Calculations on Ir1 K1 Se2 [R-3m] with DFT (r2SCAN) yield a ρ of 7.06 g/cc, an energy relative to the most stable decomposition products of -12 meV/atom and a cohesive energy per atom of 4.03 eV per atom.

With DFT (r2SCAN), we obtain for Sc4Bi3Se [Cmmm] a width of the spectral range with hyperbolic behavior of 0.00 eV, a CIE 1976 a,b chroma of 2, a CIELAB L* of 70, a red–green coordinate a* of 0.00, a yellowness (b*) of -2 and a lowest plasma energy E_p over electric-field directions of 3.13 eV.

With DFT (r2SCAN), we obtain for NbRu [P4/mmm] a max. atomic moment of 0.37 Bohr magnetons, a μ_0M of 0.15 T, a magnitude of the spin polarisation P at the Fermi energy of 34 % and an energy change from FM to the most stable non-FM ordering of 6 meV per magnetic atom.

Calculations on Al2 F9 In1 [P321] with Boltzmann equation in r2SCAN yield a Wigner coherence term as a fraction of the total lattice thermal conductivity at room temperature (r2SCAN, Boltzmann transport) of 12.26 %, an anisotropy factor κ_lat(max)/κ_lat(min) at room temperature from the BTE with the r2SCAN meta-GGA of 1.60, a minimum principal component of κ_ph(300 K) from the BTE at the r²SCAN level of 3.24 W/(m K), a mean ratio of phonon line width to phonon frequency at room temperature (DFT-BTE, r2SCAN) of 2.53 %, an average lattice thermal conductivity at room temperature from the Boltzmann transport equation with r2SCAN of 3.90 W/(m K) and an isotropically averaged lattice contribution to the thermal conductivity for a crystallite size of 20 nm at room temperature (DFT, r2SCAN) of 2.32 W/(m K).

With r2SCANh, we obtain for Bi1 Lu1 O3 [R3c] a computed energy band gap of 4.2 eV.

With DFT (r2SCAN), we obtain for Ge1 Sc4 Se3 [Pm-3m] a V/N of 20 Å3/atom.

With r2SCAN+rVV10, we obtain for Ge1 Na2 O4 Zn1 [Pc] a V/N of 13 Å3/atom. In experiments on it, the volume is 13.26 Å³/atom (diffraction).

With r2SCAN, with independent particles, we obtain for Fe7 Ni5 [Cmmm] a film extinction coefficient at 365 nm of 3.13 and a 365 nm refractive index (RI) of the film of 2.07.

Calculations on Te4 Ti1 Zr1 [P2/m] with rev-vdW-DF2 yield a V/N of 28 Å3/atom.

With DFT (r2SCAN), we obtain for In1 N2 Y1 [Pna2_1] a bulk modulus K of 113 GPa.

With AMSET without the carriers' screening of phonons (r2SCAN's bands fitted to HSE06's, with spin-orbit coupling), we obtain for Be2 Cu1 Ga1 Te4 [I-42m] a POP share of the total hole scattering rate at room temperature (pure crystal) of 93 %, an AMSET p-type PF_best/PF_worst at room temperature and the optimal doping for the best axis of 1.0, a doping-optimised p-type AMSET power factor along the most favourable axis at room temperature of 12.3 μW/(cm K²), a σ (p = 10¹⁹ cm⁻³, 300 K, AMSET) of 185 S/cm and a μ_h (p = 10¹⁹ cm⁻³, 300 K, AMSET) of 116 cm² V⁻¹ s⁻¹.

With Boltzmann equation in r2SCAN+rVV10, with In's mass set to 60, we obtain for Al1 In2 N3 [Cmc2_1] (temperature: 300, mass of: In, mass: 60.0) a r2SCAN BTE 4ph share of heat-carrying phonon scattering at room temperature with mass substitution on one element of 3.5 %, a Λ_50 at room temperature (phonon BTE, r2SCAN, mass of one element changed) of 378.6 nm, a r2SCAN phonon thermal conductivity in the a direction at room temperature from Boltzmann transport theory with one element's mass artificially altered of 57.44 W/(m K), a r2SCAN lattice thermal conductivity κ_lat in the b direction at room temperature from the Boltzmann transport equation with one element's mass altered of 65.10 W/(m K) and a κ_ph ∥ c (300 K, phonon BTE, DFT-r2SCAN, modified mass for one element) of 65.87 W/(m K).